* Fe1 Ge1 Ni2 [Fm-3m]: r2SCAN meta-GGA formation energy -0.14 eV atom⁻¹; vs lab value: Fe1 Ge1 Ni2 (alloy, Pm-3m): formation enthalpy = -103.2 kJ/mol (high-temperature direct reaction calorimetry)
* Ga2Al2N3As [Cmm2]: r2SCAN meta-GGA bulk modulus B_0 147 GPa
* Cu2HfP2 [P-3m1], at 8 GPa: PET-MAD-S 1.6 (machine-learned potential) softest optical mode frequency at q = 0 (negative if unstable) 117.7 cm⁻¹
* P4 Ti1 [C2/m]: r2SCAN meta-GGA volume per atom 17.0 Å3/atom
* C2 Ge6 Pb1 Si7 [Imm2], +1.6% uniaxial strain along [001]: HSE06 hybrid DFT volume per atom 18.9 Å3/atom
* HfZrTiN3 [P63mc]: r2SCAN meta-GGA ρ(300 K) 24.0 micro-ohm cm
* Al2 As6 Ga3 In1 [Pmm2], on the lattice of InGa3Al2P6: DFT (PBEsol) calculated E_g 0.89 eV
* Au1 Pt1 Y2 [P4/mmm]: PET-OMat-S (machine-learned potential) G_H 28.65 GPa, modulus of elasticity (Hill average) 77.92 GPa, C11 120.9 GPa, C12 77.65 GPa, C13 77.54 GPa, C33 127.5 GPa